{"compound": "PtAgF6", "space_group": "R-3", "system": "sulfur at the fluorine position (S_F), 1 in every 24 substituted", "method": "HSE06", "density of states N(E) averaged over approximately E_F ± 0.4 eV [states/eV per atom]": 0.399}
{"compound": "TiGeSi2O8", "space_group": "Pm", "system": "Ga substituting for Ge, 1 in 4", "method": "HSE06", "calculated width of the largest electronic gap close to E_F [eV]": 2.918, "calculated highest occupied to lowest unoccupied eigenvalue gap [eV]": 0.000}
{"compound": "SrCuGa2Al", "space_group": "I-4m2", "system": "gold at the copper position (Au_Cu), 1 in every 5 substituted", "method": "r2SCAN", "substitution energy [eV]": -0.78}
{"compound": "tin selenide (SnSe)", "space_group": "P21/m", "system": "isolated sheet, 2L", "method": "r2SCAN", "remark": "doubtful: the cells may differ in a second way, such as a distortion that only some of them made, so their differences needn't come from the stated change", "calculated bandgap [eV]": 1.17, "observed": "SnSe (alpha phase, Pnma): band gap 1.4 eV (few layers, film, 6 layers, 4.2 K, scanning tunneling spectroscopy)"}
{"compound": "La2NiCuGe2", "space_group": "P-6m2", "method": "r2SCAN", "E_f [eV atom⁻¹]": -0.75}
{"compound": "KNa2GaH6", "space_group": "Fm-3m", "method": "SG4", "mean atomic volume [A^3/atom]": 14.2}
{"compound": "Ag2AlBSe4", "space_group": "I-4", "method": "mBEEF", "calculated min. direct gap [eV]": 2.023}
{"compound": "TiMo3STe7", "space_group": "Pm", "system": "neutral Te vacancy (site 7 of 7), 24-atom cell", "method": "LDA", "density of states N(E) averaged over approximately E_F ± 0.4 eV [states/eV per atom]": 0.557}
{"compound": "Tl2SeBr6", "space_group": "I4/m", "method": "PBEsol", "E_f [eV atom⁻¹]": -0.62}
{"compound": "Na4UO5", "space_group": "I4/m", "system": "vanadium at the uranium position, 1 in every 4 substituted", "method": "r2SCAN", "substitution energy [eV]": 6.15}
{"compound": "beta-indium monoselenide", "system": "isolated sheet, thickness 1 layer", "method": "r2SCAN+D3(BJ)", "ionization energy [eV]": 6.24}
{"compound": "(100) Co2Pt surface", "space_group": "Pnma", "system": "10.3 Å thick film", "method": "r2SCAN", "surface energy γ [J m-2]": 2.25}
{"compound": "VSe2", "space_group": "P63/mmc", "system": "neutral N interstitial, 36-atom cell", "method": "rVV10", "density of states N(E) averaged over approximately E_F ± 0.4 eV [states/eV per atom]": 0.542, "spin polarization around the Fermi energy [%]": 4.54, "M_tot per cell [Bohr magnetons]": 6.936, "largest atomic spin magnetic moment [Bohr magnetons]": 0.877}
{"compound": "(010) Sr2Bi2O2S3 surface", "space_group": "C2/m", "system": "5.9 Å thick film", "method": "HISS", "remark": "doubtful", "calculated bandgap [eV]": 0.49}
{"compound": "(110) MnCoPtGa surface", "space_group": "F-43m", "system": "8.4 Å thick film", "method": "HSEsol", "calculated bandgap [eV]": 0.00}
{"compound": "TaSnPt2Se8", "space_group": "Pm", "system": "neutral tantalum-on-platinum antisite defect (Ta_Pt) (site 1 of 2), periodic cell with 24 atoms", "method": "HSE03", "density of states N(E) averaged over approximately E_F ± 0.4 eV [states/eV per atom]": 0.253}